titanium molybdenum nitride TiMoN₂ (R3̄m) | LDA (VWN) | density of states within about 0.2 eV of the Fermi energy 0.558 states/eV per atom | average electron speed at the Fermi level 5.251 10⁵ m/s
ilmenite SnCdO₃, [11̄00] axis strained uniaxially by +2.4% | hybrid DFT (HSE06) | c lattice constant 14.99 angstrom | density 7.089 g/cm³ | nearest-neighbor distance averaged over all atoms 2.083 angstrom | shortest center-to-vertex distance in the Cd coordination polyhedron 2.215 angstrom | longest Cd bond length in the first coordination shell 2.557 angstrom | average lateral strain -0.828 % [experiment: unstrained SnCdO3 (ilmenite, R-3): a = 5.453, c = 14.96 Å (298 K); unstrained SnCdO3 (perovskite type, Pnma): density = 7.615 g/cm³ (X-ray cell volume)]
rubidium potassium cesium phosphide RbKCsP (P6₃mc) | hybrid DFT (HSE06) | mean atomic volume 41.7 Å³ per atom
bismuth lanthanum indium oxide Bi₂LaInO₆ (R3) | MACE-MPA-0+D3(BJ) (machine-learned potential) (remark: without LO-TO splitting) | highest optical phonon frequency at Γ 521 cm⁻¹
C₃₀H₁₂O₄ (P1̄) | HSE06+D3 | computed bandgap 2.15 eV [experiment: C30H12O4 (P-1): optical gap = 2.2 eV (film, UV-vis absorption onset)]
tungsten arsenide WAs (Pnma), same cell size and shape as WP | DFT-PBEsol | bulk modulus B 343 GPa
potassium sodium phosphide K₂NaP (P6₃/mmc) | BLYP+D3(BJ) | mean atomic volume 27.9 Å³ per atom
ordered InAs₀.₅P₀.₅ (Imm2) | PET-OMAD-S (machine-learned potential) | ΔEf -0.03 eV/atom
PbHfO3 (P63/mmc) | SevenNet-0 (machine-learned potential) | mean atomic volume 15.0 Å³ per atom [experiment: PbHfO3 (Pbam): volume = 14.12 Å³/atom (diffraction)]
LuNi3Si2 (P6/mmm), +1.5% biaxial strain in the (0001) plane | DFT (r2SCAN) | density of states within about 0.2 eV of the Fermi energy 0.576 states/eV per atom | ΔE vs. the undeformed cell 5.269 meV atom⁻¹ | mean biaxial stress (tension positive) 4.071 GPa
YPdSb2 (P4/nmm) | SevenNet-l3i5 (machine-learned potential) | ΔEf -0.81 eV/atom
GaSb₂Se (C2/m) | DFT (r2SCAN) | effective mass of electrons 0.45 m_0
Ti6Y2N (P-3m1) | hybrid DFT (HSE06) | mean atomic volume 18.8 Å³ per atom
Ni₂AgIO₆ (R3), (0001) plane strained biaxially by -2% | PET-OMat-S (machine-learned potential) (remark: not the ground state) | mean atomic volume 11.7 Å³ per atom
calcium zirconium tin sulfide Ca₂ZrSnS₆ (P2₁/c), (001) plane strained biaxially by +0.8% | DFT (r2SCAN) | effective mass of electrons 0.50 m_0
zinc silver sulfide Zn₂AgS₄ (Fd3̄m) | SevenNet-0 (machine-learned potential) | longitudinal sound velocity vl (polycrystalline) 4.019 km/s | transverse wave speed cT in a polycrystalline solid 1.096 km/s | Debye characteristic temperature from elastic data 137.3 K
NbCr3Al2C2 (P3m1) | DFT-PBEsol | density of states within about 0.2 eV of the Fermi energy 0.718 states/eV per atom | Hill-averaged shear modulus GH 134.7 GPa | E_Hill 327.6 GPa | C11 362.8 GPa | C12 90.29 GPa | C13 119.8 GPa
Pt3Cu5 (P4mm) | DFT (r2SCAN) | ΔEf -0.11 eV/atom
C₆N₆O₃ (P2₁/c), at 4 gigapascals | rVV10 | lowest ω_opt(Γ) (< 0 if imaginary) 30.33 cm⁻¹
strontium lanthanum aluminum germanide SrLa₂Al₂Ge₄ (P1̄), P1̄-ordered | optPBE-vdW | density of states within about 0.4 eV of the Fermi energy 0.469 states/eV per atom
Cd3STe2 (Imm2), -3% biaxial strain in the (001) plane | Stillinger-Weber (force field) | ΔE vs. the undeformed cell 12.31 meV atom⁻¹ | mean biaxial stress (tension positive) -2.187 GPa
ZrGeO₄ (I4₁/a), (001) plane strained biaxially by -0.5% | GLLB-SC (remark: doubtful) | hole conductivity effective mass (directional harmonic mean) 1.740 m_0
strontium manganese arsenide SrMnAs₂ (I4/mmm), at 1.5 gigapascals | DFT-PBEsol | largest local spin magnetic moment μ_spin 3.000 Bohr magnetons
Nb2PtLi3 (Pmm2) | PET-OMat-S (machine-learned potential) (remark: doubtful: it relaxed to a cell whose proportions differ from the given one's by over 8%) | bulk modulus B 67 GPa
MgCd₂SSe₂ (P3̄m1) | PET-MAD-S 1.6 (machine-learned potential) | Hill-averaged shear modulus GH 35.93 GPa | E_Hill 91.93 GPa | C11 118.0 GPa | C12 43.95 GPa | C13 45.76 GPa | C33 118.2 GPa
fluorite-type SnO₂ (Fm3̄m) | MS-B86bl | computed bandgap 0.25 eV [experiment: SnO2 (P42/mnm): band gap = 3.62 eV (300 K)]
Pt₂ZnAl₂ intermetallic (P3̄m1), at 8 gigapascals | vdW-DF3-opt2 | mean atomic volume 15.3 Å³ per atom
PtSn2Nb2S10 (P-3m1) | GAM | density of states within about 0.4 eV of the Fermi energy 0.279 states/eV per atom
Cu₃PSe₄ (I4̄2m) | DFT (LDA) | mean atomic volume 19.5 Å³ per atom [experiment: Cu3PSe4 (Pmn21): volume = 20.45 Å³/atom (diffraction)]
Nb₃MoRu₂ intermetallic (P4/mmm), (001) plane strained biaxially by -1% | DFT (r2SCAN) | cell length a 3.156 angstrom | c lattice constant 9.586 angstrom | density 10.03 g/cm³ | nearest-neighbor distance averaged over all atoms 2.723 angstrom | shortest center-to-vertex distance in the Mo coordination polyhedron 2.725 angstrom | longest Mo bond length in the first coordination shell 2.725 angstrom
Ni₃Co₃Ga₂ intermetallic (Pmmm), (001) plane strained biaxially by +3.6% | hybrid DFT (HSE06) (remark: doubtful: it relaxed to a cell whose proportions differ from the given one's by over 8%) | mean atomic volume 12.0 Å³ per atom
manganese hafnium fluoride MnHfF₆ (R3̄) | DFT (r2SCAN) (remark: doubtful) | hole conductivity effective mass (directional harmonic mean) 1.871 m_0